Calculated properties

Compound & Space group & System & Functional & Remark & Result & measured \\
\hline
Tm₂TeS₂ & Immm & - & HSE06 hybrid DFT & 4f levels left out & calculated Eg (direct) 2.82 eV & - \\
BiAl(BO3)2 & R-3 & - & r2SCAN+rVV10 & - & ΔHf -2.5 eV/atom & - \\
tantalum molybdenum silicide Ta₁₁MoSi₂₄ & C2 & (201̄) surface plane & r2SCAN meta-GGA & - & γ_surf 2.2 J m⁻² & - \\
Ca₃Cu₄ intermetallic & Cmcm & - & r2SCAN meta-GGA & - & density 4.26 g cm⁻³; energy above the convex hull of competing phases 7 meV/atom; atomization energy per atom 3.22 eV/atom; DOS at EF 0.54 per eV per atom & - \\
Sr2NiMoO6 & I4/m & - & r2SCAN+U & - & cell volume per atom 12 Å3/atom & volume = 12.16 Å³/atom (diffraction) \\
hafnium antimonide HfSb & Cmcm & - & r2SCAN meta-GGA & - & net spin moment 0.0 μB/atom & - \\
alpha-Zr2O(PO4)2 & C2/m & - & r2SCAN meta-GGA & - & cell volume per atom 13 Å3/atom & Zr2O(PO4)2 (Cmce): volume = 13.06 Å³/atom (diffraction) \\
gallium tin oxide Ga₄SnO₈ & C2/m & - & HSE06 with spin-orbit coupling where it matters, over all directions & - & me* 0.29 m₀ & - \\